Simulation summary

Compound  Symmetry  Theory  ΔEf [eV per atom]  experiment
AlCl₄In  #88  r²SCAN+rVV10  -1.6  -
CaCu5-type Cu₅Sr  -  r2SCAN  0.0  -
BeCdK₄O₄  #23  r2SCAN  -1.6  -
AuBiY  #216  r²SCAN+rVV10  -0.7  -
CdO₄S  #121  r2SCAN  -1.5  CdO4S (Pmn21): formation enthalpy = -933.4 kJ/mol (single crystal, 298 K)
Al₃GaO₆  #146  r²SCAN+rVV10  -3.1  -
O₅SiW  #85  r²SCAN+rVV10  -2.6  -
FORh  #33  r2SCAN  -1.2  -
CuNRa  #123  r²SCAN+rVV10  -0.3  -
EuHfN₂  #166  r2SCAN  -1.8  -
MgSe₄SnZn  #82  r²SCAN+rVV10  -0.8  -
BLi  #194  PBE  -0.2  -
RaTh2Au2Si4  P-6m2  PBE  -0.7  -
Cd₃Cl₂Te₂  #199  r²SCAN+rVV10  -0.8  -
Al₂CaO₆Th  #11  r2SCAN  -3.6  -
Si₅Th₃  #189  r²SCAN+rVV10  -0.7  Si5Th3 (hexagonal, P6/mmm): formation enthalpy = -486.2 kJ/mol (298 K)
Sn₄Zr₅  #193  r2SCAN  -0.7  -
Cu₂RbSi  #194  r²SCAN+rVV10  0.0  -
IrPd₂Zn₃  #65  r2SCAN  -0.5  -
Cu₉K₂S₆  #1  r2SCAN  -0.5  -
CdI2-type Br₂Mg  #164  r²SCAN+rVV10  -1.7  formation enthalpy = -524.2 kJ/mol (powder, 298 K, solution calorimetry)
Cs₂In₃Pd₄  #164  LDA  -0.4  -
1T-GeTe₂  #164  r²SCAN+rVV10  0.1  -
La₂O₆TiZn  #225  r2SCAN  -3.2  -
Ga9Al7O24  R3  r2SCAN  -2.6  -
MnNi6Al  Fm-3m  r2SCAN  -0.3  -
As₄GaSi₃Tl  #12  r²SCAN+rVV10  -0.1  -
NiSbTe  #198  r2SCAN  -0.2  -
Hf₂N₂Po  #164  r²SCAN+rVV10  -1.5  -
Bi₂CaKO₆  #26  r2SCAN  -1.6  -
BaGe₂Pd₂  #139  r²SCAN+rVV10  -0.7  -
Tl2SiF6  Fm-3m  r2SCAN  -2.9  -